First-principles data

VWNi6 [P4/mmm]
functional: r2SCAN, from the Fermi surface
average plasma frequency: 3.99 eV

NbTlB<sub>2</sub>O<sub>6</sub> [Pna2<sub>1</sub>]
functional: HSE06
calculated E<sub>gap</sub>: 4.80 eV

MgNiIr [P4322]
functional: r2SCAN
heat of formation: -0.30 eV per atom

MnU [Fd-3m], (110)-oriented surface
functional: r2SCAN
surface energy σ: 1.95 J m-2

langasite-type Zn<sub>3</sub>La<sub>3</sub>Ge<sub>2</sub>SbO<sub>14</sub>
functional: r2SCAN
V/N: 13.7 Å^3/atom
measured: Zn3La3Ge2SbO14 (C2): volume = 13.53 Å³/atom (diffraction)

chalcopyrite InAgS<sub>2</sub>
functional: r2SCAN
BTE-calculated LTC along the a axis at room temperature using r2SCAN: 0.94 W m-1 K-1
phonon thermal conductivity along b at room temperature from r²SCAN Boltzmann transport calculations: 0.94 W m-1 K-1
lattice thermal conductivity along [001] at room temperature obtained by solving the BTE with r2SCAN force constants: 1.00 W m-1 K-1
phonon mean free path at 50% cumulative lattice thermal conductivity at room temperature (BTE, r2SCAN): 20.6 nm
isotope-pure κ<sub>ph</sub> at room temperature, averaged over directions (BTE, r2SCAN): 0.96 W m-1 K-1
Γ<sub>4ph</sub>/Γ<sub>total</sub> of heat-carrying phonons at room temperature (r2SCAN, BTE): 37.7 %

AlNb<sub>4</sub>C<sub>3</sub> [P6<sub>3</sub>/mmc]
functional: r2SCAN
electrical resistivity of a square nanowire 8 nm wide at room temperature (r2SCAN, with any SOC correction): 53.2 μΩ cm
Drude relaxation time at room temperature (r2SCAN, with any spin-orbit correction): 12.3 fs
electrical resistivity due to phonon scattering at 77 K in the Ziman approximation, using r2SCAN with any correction for spin-orbit interaction: 4.05 μΩ cm
ħω_p (r2SCAN, incl. any SOC correction): 3.06 eV
phonon-limited TCR at room temperature (r2SCAN, including any SOC correction): 0.425 % per K
resistivity along the most resistive direction divided by that along the least resistive (r²SCAN, any spin-orbit correction included): 2.46

ordered InSb<sub>0.5</sub>P<sub>0.5</sub> [I-42d]
functional: r2SCAN
calculated E<sub>gap</sub>: 0.42 eV